First-principles data

## disodium cyanamide (space group C2/m, #12)
r2SCAN results
E_form: -0.6 eV/atom

## Ag₂GaBS₄ (space group I4̄, #82), (100) slab, 13.7 Å thick film
HISS results
valence band maximum below the vacuum level: 6.7 eV

## Pt3In4 (space group R-3m), Ga substituting for In (7-fold site), 1 in 16
r2SCAN+SOC results
near-Fermi-level density of states (DOS, window half-width ≈ 0.4 eV): 0.391 states/eV per atom

## Zn₃GaAl₁₂ (space group P4/mmm, #123), neutral Al vacancy (site 3 of 5), 32 atoms per supercell
r2SCAN results
near-Fermi-level density of states (DOS, window half-width ≈ 0.4 eV): 0.360 states/eV per atom

## Mo2SSe2Te, P substituting for Se (site 2 of 2) in a sheet, 1 in 12
r2SCAN+D3(BJ)-ATM results
substitution energy E_sub: 1.5 eV

## MnPt₂Se₆ (space group C2/m, #12), sheet, layer count 2
LDA results
valence band maximum below the vacuum level: 5.5 eV

## Au2Ag5Al (space group Pbam), neutral Au vacancy, 32-atom cell, from the pure elements
PBEsol results
formation energy: 1.2 eV

## rock-salt zirconium carbide (space group Fm3̄m, #225), Cd substitutional on Zr, 25% Cd doping
WC results
near-Fermi-level density of states (DOS, window half-width ≈ 0.4 eV): 0.340 states/eV per atom

## Y₄AsP₂Se (space group P2/m, #10), S substitutional on Se, 1 of 4 replaced
r2SCAN results
lattice parameter a: 6.999 Å
cell length b: 4.042 Å
unit-cell parameter c: 7.018 Å
avg. dopant–NN distance (6 neighbors): 2.882 Å
ΔV/V (per-atom volumes): -0.671 %

## Ta₆RhNi (space group Pm3̄, #200)
HSE12 results
mean atomic volume: 17 Å³ per atom

## TaPtSe₅ (space group Cmcm, #63), sheet, layer number N = 1
r2SCAN+D3(BJ) results
average nearest-neighbour interatomic distance: 2.533 Å
distance between the outermost atomic planes: 3.963 Å
lattice parameter a: 3.511 Å
cell length b: 14.30 Å

## cadmium fluoride (space group P4₂/mnm, #136), Ga substitutional on Cd, 1 of 8 replaced
HSE06 results
calculated largest energy gap near the Fermi level: 4.518 eV
calculated E_LUMO − E_HOMO: 0.000 eV
measured: undoped CdF2 (Fm-3m): optical gap 8.0 eV (reflection spectroscopy)